DFT results

| Formula | Space group | Case | Theory | Result | measured |
|---|---|---|---|---|---|
| Cu3NbTe2S2 | Cmm2 | - | HSE06 | calculated minimum vertical gap between the valence and conduction bands 2.13 eV | - |
| Li2PbCl6 | R-3 | - | HSE06 | calculated minimum vertical gap between the valence and conduction bands 2.95 eV | - |
| GaO(OH) | P21/c | - | HSE06 | calculated minimum vertical gap between the valence and conduction bands 5.24 eV | GaO(OH) (α, orthorhombic, Pnma): optical gap 5.27 eV (direct allowed, sol-gel film on quartz annealed at 300 C, UV-VIS absorption) |
| CsCu5Se3 | Pmma | - | r2SCAN | calculated electronic band gap 0.4 eV | band gap 1.4 eV (optical absorption) |
| CuGaSe2, doped with 10^18.5 cm⁻³ Li, grown at 350 °C with anion share 1 and copper share 1 and 10^−2 bar of hydrogen, annealed at 350 °C | - | - | Our DFT code (r2SCAN) | acceptor ionization energy E_A 0.0408 eV; common logarithm of the compensating charge per cubic centimetre 16.64; supersaturation (μ − μ_sat) -0.379 eV | - |
| Os | P63/mmc | (10-10) surface | r2SCAN | surface energy per unit area 3.7 J/m2 | - |
| ZnTe, doped with 10^17.25 cm⁻³ P, grown at 930 °C with anion share 0.6 and 10^0 bar of hydrogen, annealed at 400 °C | - | - | VASP (PBEsol with hybrid band edges) | log₁₀(p/cm⁻³) 17.43; acceptor ionization energy E_A 0.0447 eV; common logarithm of the compensating charge per cubic centimetre 13.73; supersaturation (μ − μ_sat) -0.713 eV | - |
| TbNi2B5C | Amm2 | - | PBEsol | volume per atom 9 Å³ per atom | - |
| Mg(ClO4)2·4H2O | C2/m | - | a hybrid's calculation of manganese's light (HSE06 ΔSCF on r2SCAN+U's structure, scaled to measurement) | luminescence energy of divalent manganese 1.40 eV | - |
| D022 HfAl3 | I4/mmm | - | PBE | heat of formation -0.4 eV/atom | - |
| Tl2Tc3Se6 | C2/c | - | r2SCAN | crystallographic density D_x 7.27 g/cm3; energy above the lowest-energy combination of other phases -75 meV per atom; crystal binding energy relative to isolated atoms 4.07 eV/atom | - |
| Y2MgNiCd | Cmcm | - | r2SCAN | net spin moment 0.0 μB per atom | - |
| Ba-doped Al6Ga16In14N36 layer with a thickness of 30 nm | - | - | HSE06 multiphonon and radiative capture coefficients in Shockley-Read-Hall statistics | base-10 logarithm of the SRH lifetime τ_SRH -8.15 s | - |
| RbScTe2 | R-3m | - | r2SCAN with spin-orbit coupling | VBM spin splitting (r2SCAN) 0.000 meV; r2SCAN Rashba coefficient α_R at the valence band maximum 0.00 eV Å; conduction-band-edge spin splitting calculated with r²SCAN 0.000 meV; Rashba parameter at the conduction band minimum (r2SCAN) 0.00 eV Å; ΔE_valley (VBM, r2SCAN) 0.000 meV | - |
| PdPtSb2 | P-3m1 | - | r2SCAN | volume per atom 21 Å³ per atom | - |
| wurtzite InP | P63mc | - | HSE06 | calculated electronic band gap 1.4 eV | InP (P63mc): band gap 1.42 eV (nanostructure, 300 K, photoluminescence) |
| Mn3ZnAl4 | P4/nmm | - | r2SCAN | volume per atom 14 Å³ per atom | - |
| MgGaIO6 | P312 | - | r2SCAN+rVV10 | crystallographic density D_x 5.40 g/cm3; crystal binding energy relative to isolated atoms 4.09 eV/atom | - |
| Ir5In2GeB2 | P4/mbm | - | r2SCAN | volume per atom 14 Å³ per atom | - |
| ScRhP | P-62m | - | r2SCAN | volume per atom 15 Å³ per atom | - |
| LiLa2MnO6 | P21/c | - | r2SCAN+U | volume per atom 11 Å³ per atom | - |
| CuGaS2 with 10^15 beryllium dopant atoms per cubic centimetre, synthesized at 950 °C with the anion share set to 1 and the copper share to 1 | - | - | VASP (PBEsol) | common logarithm of the compensating charge per cubic centimetre 18.15; log10 of the solubility limit in cm⁻³ 20.73; supersaturation (μ − μ_sat) -1.41 eV | - |
| BaNi2Ga3 | Cmcm | - | r2SCAN | crystallographic density D_x 7.26 g/cm3; energy above the lowest-energy combination of other phases -28 meV per atom; crystal binding energy relative to isolated atoms 3.79 eV/atom; N(E_F) 0.47 per eV per atom | - |
| Ir2Si | Fm-3m | (210) surface | PBE | surface energy per unit area 2.0 J/m2 | - |